DFT results

[DFT-r2SCAN] K2V5O13 (potassium vanadium oxide) (I4mm): largest local magnetic moment (spin contribution) = 0.860 Bohr magnetons
[DFT (LDA)] AlGa3P4 (aluminum gallium phosphide) (P-43m): average electron effective mass = 0.31 m_e
[optB86b-vdW] WMoSe3S (P3m1): calculated bandgap = 0.7 eV
[r2SCAN+D3(BJ)] anatase-type O2Sn (remark: doubtful: it includes the strain energy of another functional's geometry): energy relative to the P63/mmc phase = -540.4 meV per atom
[DFT-PBE] Ta2O5 (tantalum oxide) (Pmmn), at 12 GPa: lattice parameter a = 3.803 Å, unit cell dimension b = 12.91 Å, unit-cell parameter c = 3.838 Å, ρ_calc = 7.789 g cm⁻³, average nearest-neighbour interatomic distance = 1.918 Å, longest Ta–neighbour distance in the first coordination sphere = 2.186 Å [experiment: Ta2O5 (rhombic) at ambient pressure: density = 8.2 g/cm³]
[DFT-r2SCAN] MoAl2 (Fm-3m) (remark: doubtful; without LO-TO splitting): top zone-centre optical mode = 275 cm⁻¹
[SevenNet-l3i5+D3(BJ) (machine-learned potential)] InSbSe2Te (R3m): volume per atom = 27 Å³ per atom
[rVV10] cinnabar (HgS) (P3221): calculated E_g (direct) = 1.173 eV [experiment: band gap = 2.0 eV]
[BLYP] A15 GaNb3: volume per atom = 18 Å³ per atom [experiment: volume = 17.21 Å³/atom (diffraction)]
[DFT-PBEsol] CdN2Si (R3m), +1% biaxial strain in the (0001) plane: strain energy = 1.888 meV per atom, mean in-plane stress σ_∥ (positive = tensile) = 2.580 GPa
[DFT (LDA)] HfNbO4 (P21): formation enthalpy = -3.5 eV per atom
[DFT-PBEsol] BaSrTi2O6 (barium strontium titanium oxide) (Fm-3m), -4.5% uniaxial strain along [111], other dimensions held: average electron effective mass = 0.51 m_e
[MACE-MPA-0 (machine-learned potential)] GeMgO4Zn2 (P3m1): volume per atom = 13 Å³ per atom
[vdW-DF2] Sr2TiFeO6 (Fm-3m), +3% uniaxial strain along [110], other dimensions held (remark: doubtful): magnetic moment = 0.4 μB/atom
[rigid-ion Morse (force field)] Mg2Zn3O5 (magnesium zinc oxide) (Imm2): volume per atom = 12 Å³ per atom
[PET-MAD-S 1.6+D3(BJ) (machine-learned potential)] Al7P3Sb4 (R3m) (remark: without LO-TO splitting): top zone-centre optical mode = 441 cm⁻¹
[RPBE] W2GeSi3 (Pm), +3% uniaxial strain along [001], other dimensions held: calculated bandgap = 0.0 eV
[DFT-PBE] LaCuS2 (P21/c), +2% uniaxial strain along [010]: volume per atom = 21 Å³ per atom [experiment: unstrained LaCuS2 (P21/c): volume = 20.86 Å³/atom (diffraction)]
[DFT-PBE] Fe-Co-Pd-Ni compound FeCoPdNi (Pmm2): magnetic moment = 1.4 μB/atom [experiment: Fe0.25Co0.25Ni0.25Pd0.25 (alloy, Fm-3m): saturation moment per atom = 1.478 μB (magnetization isotherm at 50 K)]
[MACE-MPA-0 (machine-learned potential)] V4MoN5 (vanadium molybdenum nitride) (R-3m): bulk modulus B_0 = 271 GPa
[GFN1-xTB (tight binding)] CuPt-ordered AlAs2Ga (R3m), -1.5% uniaxial strain along [0001] (remark: without LO-TO splitting): top zone-centre optical mode = 331 cm⁻¹
[optB88-vdW] Y2Ge2Te5 (P3m1), P3m1 order with 43% unlike pairs (remark: doubtful: the gap is so narrow that the bands may be crossed or inverted): calculated bandgap = 0.1 eV
[DFT-PBEsol] IrCo2Pt (C2/m), +1% biaxial strain in the (001) plane: magnetic moment = 1.0 μB/atom
[HSE06+D3(BJ)-ATM] Sr2TiSnO6 (strontium titanium tin oxide) (P4/mmm): calculated bandgap = 3.5 eV
[DFT-PBE] AgLiTa2O6 (silver lithium tantalum oxide) (Cmmm), at 4 GPa: lattice parameter a = 7.712 Å, unit cell dimension b = 7.757 Å, unit-cell parameter c = 3.955 Å, ρ_calc = 8.040 g cm⁻³, average nearest-neighbour interatomic distance = 2.079 Å, shortest Ta–X distance (X in the first shell) = 1.977 Å
[DFT-r2SCAN] CNNbTa (P4/mmm), +3% uniaxial strain along [001]: volume per atom = 11 Å³ per atom
[DFT-r2SCAN] SrPdO2 (strontium palladium oxide) (P4/mmm) (remark: doubtful): D(E) averaged from about 0.4 eV below to about 0.4 eV above E_F = 0.343 states/eV per atom
[DFT-r2SCAN] MnPTe3, sheet: work function Φ = 4.8 eV
[DFT-PBEsol] V4CN3 (Pm-3m), at 7.5 GPa: bulk modulus B_0 = 374 GPa
[PET-MAD-S 1.6 (machine-learned potential)] alpha-Ga2O3 (R-3c), +1.5% biaxial strain in the (0001) plane: volume per atom = 10 Å³ per atom [experiment: unstrained Ga2O3 (C2/m): volume = 10.44 Å³/atom (273 K, diffraction)]
[PBE+D3(BJ)] WMoSe4 (tungsten molybdenum selenide) (Pmmn), +1% biaxial strain in the (010) plane, other dimensions held (remark: doubtful: the k-points may have missed a band edge, or a crossing of bands): average electron effective mass = 0.80 m_e
[DFT-PBEsol] SnC (tin carbide) (P63mc), +3% uniaxial strain along [1-100], other dimensions held: hole effective mass (harmonic mean over directions) = 0.181 m_e, strain energy = 10.94 meV per atom, tension-positive uniaxial stress = 7.575 GPa